DFT results

| Formula | Space group | Case | Method | Remark | E_vac − EF [eV] | experiment |
|---|---|---|---|---|---|---|
| Hf₃Sc | P6₃/mmc | (0001) face, 7.6 Å film | PW91 | - | 4.15 | - |
| Ag2CuSn | Pmn21 | (100) surface, 9.2 Å film | PBE | - | 4.43 | - |
| ZrTi₂CN₂ | P3m1 | (112̄0) face, 4.6 Å film | LDA | - | 3.39 | - |
| MoW₂Si₆ | C2/m | (100) face, 15.7 Å film | PBEsol | - | 4.52 | - |
| NiPtFe | P3m1 | (112̄0) face, 6.7 Å film | PBE | - | 4.63 | - |
| TaHfSe₂Te₂ | Pm | isolated sheet, 1 layer | PBE+D3(BJ) | doubtful | 4.34 | - |
| Pd₃Pt₂ | C2/m | (100) face, 8.1 Å film | WC | - | 5.27 | - |
| graphite (C) | P63/mmc | sheet, 1 layer | LDA | doubtful | 4.48 | C (monolayer graphene, P63/mmc): work function 4.52 eV (monolayer, scanning Kelvin probe force microscopy) |
| RuPtGeSi | P21 | (001) surface, 9.9 Å film | PBE | - | 4.37 | - |
| GaFe | Pm3̄m | (110) face, 6.1 Å film | LDA | - | 4.86 | - |
| AlRhTh | P6̄2m | (101̄0) face, 12.3 Å film | r2SCAN+SOC | - | 2.86 | - |
| CsCl-type RuSi | Pm-3m | (110) surface, 4.2 Å film | LDA | - | 5.18 | - |
| Bi₂InTl | Pmma | (100) face, 7.2 Å film | r2SCAN | - | 4.08 | - |
| CoPtGeSi | Pmn21 | (100) surface, 7.0 Å film | r2SCAN | - | 4.81 | - |
| GaIn₂PSb₂ | Imm2 | (010) face, 20.0 Å film | PBEsol | - | 4.49 | - |
| inverse Heusler RuMn₂Si | - | (110) face, 4.0 Å film | PBEsol | - | 4.75 | - |